[r2SCAN+U+rVV10] PaVCl6 [C2/m]: absolute local spin moment on Pa including SOC = 0.89 Bohr magnetons, absolute local spin moment on V including SOC = 2.45 Bohr magnetons, total spin magnetization with SOC = 3.93 μB per formula unit
[DFT-r2SCAN] OsAlNa₂O₆ [Fm3̄m]: average volume per atom = 10 Å³/atom
[DFT-r2SCAN] AuRhNbTa [P4mm]: partial DOS of Ta 5d states at EF per eV and Ta atom = 0.56, partial DOS of Nb 4d states at EF per eV and Nb atom = 1.25, partial DOS of Rh 4d states at EF per eV and Rh atom = 0.38, partial DOS of Au 5d states at EF per eV and Au atom = 0.10
[DFT-r2SCAN] Ag₃SeF [P2₁/c]: electron m* at 12° relative to the c axis = 0.091 mₑ, electron m* (∥ b) = 0.22 mₑ, conduction-band effective mass 12° off the bc-plane normal = 0.40 mₑ
[DFT-r2SCAN] Na2LiSc3Se6 [C2/m]: zz component of the Na electric-field-gradient tensor in its principal axis system = -0.152 ×10²¹ V/m², (Vxx − Vyy)/Vzz at the Na site = 0.04, magnitude of the Na quadrupole coupling constant = 0.382 MHz, highest ν_NQR(Na) = 0.191 MHz, zz component of the Li electric-field-gradient tensor in its principal axis system = -0.018 ×10²¹ V/m², (Vxx − Vyy)/Vzz at the Li site = 0.17
[DFT-r2SCAN] AgPt₅ [P4/mmm]: average volume per atom = 16 Å³/atom
[r2SCAN+rVV10] C₂H₄Ba₂F₂O₆S₂ [P2₁/c]: average volume per atom = 13 Å³/atom; vs measured: volume = 12.99 Å³/atom (150 K, diffraction)
[r2SCAN+rVV10] PaNaBr₆ [C2/m]: Bader volume averaged over Na sites = 9.6 Å^3, Bader volume averaged over Pa sites = 18.9 Å^3, Bader volume averaged over Br sites = 39.8 Å^3
[DFT-r2SCAN] Tc₃K₂S₆ [C2/c]: band gap pressure coefficient = -4.9 meV/GPa, computed volume deformation potential of the band gap aV = 0.19 eV, computed derivative of the smallest direct gap with respect to ln V = 0.19 eV, bulk modulus B = 38.2 GPa
[r2SCAN+rVV10] CeK₂SbSe₄ [P2/m]: me* = 0.37 mₑ
[DFT-r2SCAN] V2CrAs4 [C2/m]: Bader volume averaged over V sites = 10.4 Å^3, Bader volume averaged over Cr sites = 10.5 Å^3, Bader volume averaged over As sites = 22.6 Å^3
[r2SCAN+U] Fe₂MgPbO₆ [R3]: avg. Bader charge (Pb) = 2.11 e, avg. Bader charge (Mg) = 1.76 e, avg. Bader charge (Fe) = 1.91 e, avg. Bader charge (O) = -1.28 e
[DFT-r2SCAN] Al₅Rh₂ [P6₃/mmc]: K0 = 142 GPa
[DFT-r2SCAN] RhNi₁₂Co₃ [P4/mmm]: Js = 1.06 T, spin polarization P at the Fermi energy = -71 %
[r2SCAN shifted to the HSE06 gap] ZrBiSbO₆ [P3̄1c]: ordinary refractive index at 589 nm = 2.21, refractive index nc at 589 nm = 2.15
[r2SCAN+rVV10] C₂₇H₂₄FeN₂ [P1]: energy separation between the two highest valence bands = 0.00 eV
[DFT-r2SCAN] Ga₃RuZr₃ [C2/m]: average volume per atom = 18 Å³/atom
[r2SCAN+rVV10] NpAg₂Na₂Te₄ [C2/m]: conduction-band effective mass 8° off the bc-plane normal = 3.3 mₑ, electron m* (∥ b) = 3.3 mₑ, electron m* at 8° relative to the c axis = 6.9 mₑ
[r2SCAN+rVV10] CsLaGeSe4 [P21]: magnitude of the La quadrupole coupling constant = 33.2 MHz, highest ν_NQR(La) = 7.00 MHz, zz component of the Ge electric-field-gradient tensor in its principal axis system = -2.23 ×10²¹ V/m², (Vxx − Vyy)/Vzz at the Ge site = 0.56, magnitude of the Ge quadrupole coupling constant = 10.6 MHz, highest ν_NQR(Ge) = 1.72 MHz
[DFT-r2SCAN] SnGaPt [F4̄3m]: avg. Bader charge (Pt) = -1.36 e, avg. Bader charge (Ga) = 0.57 e, avg. Bader charge (Sn) = 0.78 e
[DFT-r2SCAN] SnU₂N₂ [I4/mmm]: 400–700 nm absorption cross section per volume of a sphere in water in the small-particle limit = 14 μm²/μm³, 700–1350 nm absorption cross section per volume of a sphere in water in the small-particle limit = 5.6 μm²/μm³
[DFT-r2SCAN] Y₅P₄Se [Immm]: single-crystal elastic constant C44 = 50.0 GPa, single-crystal elastic constant C55 = 88.7 GPa, single-crystal elastic constant C66 = 50.4 GPa
[DFT-r2SCAN] Ru₂LaGeN [Cmcm]: La 5d orbital occupancy per atom = 1.9, mean energy of the filled lanthanum 5d states measured from the Fermi level = -2.87 eV, La 4f orbital occupancy per atom = 0.2, mean energy of the filled lanthanum 4f states measured from the Fermi level = -2.14 eV, Ru 4d orbital occupancy per atom = 7.1, mean energy of the filled ruthenium 4d states measured from the Fermi level = -2.68 eV
[DFT-r2SCAN] Rh₄ZrHf₂Mg [R3̄m]: minimum Zr–Rh interatomic distance = 2.73 Å, minimum Hf–Rh interatomic distance = 2.74 Å, minimum Mg–Rh interatomic distance = 2.82 Å